Calculated properties

| Compound | Symmetry | Case | Method | V/N [Å³/atom] | experimental value |
|---|---|---|---|---|---|
| rubidium tellurite (Rb<sub>2</sub>TeO<sub>3</sub>) | P321, No. 150 | -1.5% (0001) biaxial strain | PET-OMAD-S (machine-learned potential) | 22.6 | unstrained Rb2TeO3 (C2/m): volume = 22.73 Å³/atom (diffraction) |
| TaVGe | Imma, No. 74 | - | DFT-HSE06 | 14.9 | - |
| RuPtCoNi<sub>5</sub> | P4/mmm, No. 123 | - | DFT-PBEsol | 11.4 | - |
| InB<sub>3</sub>As<sub>4</sub> | Cm, No. 8 | - | DFT-r2SCAN | 16.9 | - |
| Mg<sub>2</sub>ScCu<sub>3</sub> | P4/mmm, No. 123 | - | HSE12 | 16.5 | - |
| Co<sub>2</sub>Al<sub>3</sub> | I4/mmm, No. 139 | - | PET-OMat-S (machine-learned potential) | 12.4 | - |
| Nb<sub>4</sub>Rh<sub>4</sub>Bi<sub>3</sub>Sb | P-43m, No. 215 | - | DFT-HSE06 | 20.4 | - |
| Ba2CuS3 | Immm | - | DFT-PBEsol | 25.7 | - |
| LaPtGe3 | I4mm | - | r²SCAN+SOC | 20.3 | - |
| NbW<sub>3</sub>S<sub>8</sub> | R-3m, No. 166 | - | GFN1-xTB (tight binding) | 16.4 | - |
| LuTiAl<sub>6</sub> | P-6m2, No. 187 | - | DFT-HSE06 | 17.0 | - |
| TaMo | Cmme, No. 67 | - | HSEsol | 16.3 | - |
| AlGaO<sub>2</sub>Cl<sub>2</sub> | Pmm2, No. 25 | - | rVV10 | 15.8 | - |
| GaAl<sub>2</sub>BN<sub>4</sub> | I-4, No. 82 | at 8 GPa | PET-OMat-S (machine-learned potential) | 9.3 | - |
| InGa<sub>3</sub>N<sub>4</sub> | Pmm2, No. 25 | - | DFT (LDA) | 12.1 | - |
| Hf3SiO8 | I-42m | - | DFT-r2SCAN | 10.6 | - |